crystal, space group, system, functional, remark, result, experiment
defect chalcopyrite mercury gallium selenide, "I-4, no. 82", +1% biaxial strain in the (001) plane, PET-MAD-S 1.6 (machine-learned potential), -, V/N 26.4 Å³/atom, -
wurtzite magnesium sulfide, "P6₃mc, no. 186", started as Cmc21, PBEsol, -, Hill-averaged shear modulus GH 17.81 GPa; aggregate Young's modulus Y (VRH) 48.48 GPa; E − E_rocksalt 69.34 meV per atom; Voigt-Reuss-Hill Poisson ratio ν_VRH 0.361; polycrystalline longitudinal sound velocity 6.282 km s⁻¹, -
monoclinic PdNi₃GeSi₃, "Pm, no. 6", -1.5% biaxial strain in the (100) plane, PBE, -, V/N 13.2 Å³/atom, -
orthorhombic ZrTaNb₂N₄, "Pmm2, no. 25", +2.4% biaxial strain in the (001) plane, PW91, -, density of states within about 0.2 eV of the Fermi energy 0.372 states/eV per atom, -
rhombohedral ZrSi₃C₂Ge₂, "R3m, no. 160", at 2.5 GPa, PBEsol, -, V/N 14.6 Å³/atom, -
tetragonal Zr₂V₃C₂N₃, "I4mm, no. 107", -, MACE-MPA-0 (machine-learned potential), -, ΔHf -0.92 eV atom⁻¹, -
trigonal ordered Al₀.₅Ga₀.₅As, "P3m1, no. 156", on the lattice of AlGaP2, PBE+D3(BJ), -, calculated Eg^dir 1.305 eV, -
TiZr2O6, Immm, -, MACE-MPA-0 (machine-learned potential), -, V/N 10.8 Å³/atom, -
1T-MoS2, P-3m1, -, LDA, -, density of states within about 0.2 eV of the Fermi energy 0.420 states/eV per atom, -
alpha-iron, -, at 2 GPa, PBE, -, density of states within about 0.2 eV of the Fermi energy 0.946 states/eV per atom; average Fermi velocity 3.947 10⁵ m/s; spin polarization around the Fermi energy 46.43 %; maximum local spin moment 2.265 μ_B; orientationally averaged unscreened plasma frequency 6.646 eV; orientationally averaged ρλ figure of merit 5.503 10⁻¹⁶ Ω m², "Fe (Im-3m) at ambient pressure: ordered moment = 2.18 μB (for Fe, spin moment, 3d plus 4s, neutron diffraction), plasma energy = 4.1 eV"
tetragonal AgH₂N, "I-4, no. 82", at 2 GPa, PBEsol, -, V/N 9.9 Å³/atom, -
NaTaN2, R-3m, +4.5% biaxial strain in the (0001) plane, PET-OMat-S+D3(BJ) (machine-learned potential), -, V/N 12.6 Å³/atom, -
triclinic YLaSiGeO₇, "P1, no. 1", +1.2% biaxial strain in the (010) plane, PBEsol, -, unit cell dimension a 4.879 Å; b-axis length 5.738 Å; length of lattice vector c 5.922 Å; mass density 4.648 g/cm^3; avg. NN distance rNN 1.800 Å; shortest center-to-vertex distance in the La coordination polyhedron 2.348 Å, -
hexagonal zinc oxide, "P6₃mc, no. 186", -, LAK, doubtful: it includes the strain energy of another functional's geometry, ΔHf -1.79 eV atom⁻¹, "ZnO (wurtzite, P63mc): formation enthalpy = -350 kJ/mol (300 K)"
GeSiO4, Cmmm, +1.5% uniaxial strain along [100], rigid-ion Morse (force field), -, E(ε) − E(0) 2.048 meV per atom; stress along the uniaxial loading direction (positive for tension) 4.835 GPa, -
orthorhombic HfZrV₂Si₄, "Pmm2, no. 25", at 2.5 GPa, PBEsol, -, density of states within about 0.2 eV of the Fermi energy 0.496 states/eV per atom, -
GeSb2Se2Te2, -, "sheet, -1.5% uniaxial strain along a shortest lattice vector", rVV10, doubtful, electron affinity 5.55 eV, -
SrAl2HfO6, P4/mmm, -, PBEsol, -, hole conductivity effective mass (directional harmonic mean) 0.816 m₀, -
titanium diselenide, -, freestanding sheet, PBEsol, -, density of states within about 0.2 eV of the Fermi energy 0.281 states/eV per atom, -
cubic AgTe, "F-43m, no. 216", -, PET-OMat-S (machine-learned potential), -, energy per atom referenced to the Pnma structure 107.2 meV per atom, -
orthorhombic Fe₂ZrO₅, "Cmcm, no. 63", -, PBE+U, -, maximum local spin moment 4.300 μ_B, -
cubic perovskite yttrium orthoaluminate, -, -, r2SCAN, -, V/N 10.0 Å³/atom, YAlO3 (P63/mmc): volume = 12.34 Å³/atom (diffraction)
monoclinic HfZr₂SiO₈, "C2/m, no. 12", "-3% uniaxial strain along [100], other dimensions held", MS2, -, average electron effective mass 0.68 m₀, -
spinel Sn3N4, Fd-3m, -, vdW-DF2, doubtful: it includes the strain energy of another functional's geometry, ΔHf 0.39 eV atom⁻¹, -
triclinic lithium orthogermanate, "P-1, no. 2", -, PBEsol, -, mass density 3.091 g/cm^3; avg. NN distance rNN 1.849 Å; unit cell dimension a 5.135 Å; b-axis length 5.162 Å; length of lattice vector c 7.624 Å; mean Ge-site bond distance (CN = 4) 1.768 Å, -
trigonal EuGeN₂, "P3m1, no. 156", on the lattice of EuSiN2, PBEsol, -, avg. NN distance rNN 1.926 Å; average first-shell bond length around the Ge site 1.770 Å, -
orthorhombic BaYMnO₄, "Pnma, no. 62", -, PBE+U, -, ΔHf -3.04 eV atom⁻¹, -
trigonal FeCoCu, "P3m1, no. 156", -, rSCAN, -, magnetization M 1.46 Bohr magnetons per atom, -
gallium telluride, -, "freestanding sheet, +1.5% uniaxial strain along a shortest lattice vector, other dimensions held", PBEsol, -, electron affinity 3.92 eV, -
B1 hafnium carbide, -, +0.5% biaxial strain in the (001) plane, PW91, -, density of states within about 0.2 eV of the Fermi energy 0.141 states/eV per atom; E(ε) − E(0) 1.109 meV per atom; mean in-plane stress (negative in compression) 2.762 GPa, -
tetragonal SnSi₂, "I-4m2, no. 119", -, r2SCAN, -, unit cell dimension a 4.107 Å; length of lattice vector c 17.51 Å; mass density 3.932 g/cm^3; avg. NN distance rNN 2.493 Å; shortest center-to-vertex distance in the Sn coordination polyhedron 2.568 Å; distance from tin to the furthest atom in its first coordination sphere 2.578 Å, -
cubic BYNO, "Fm-3m, no. 225", -1.5% uniaxial strain along [111], MACE-MPA-0 (machine-learned potential), -, V/N 15.6 Å³/atom, unstrained Ba2YNbO6 (Fm-3m): volume = 14.99 Å³/atom (diffraction)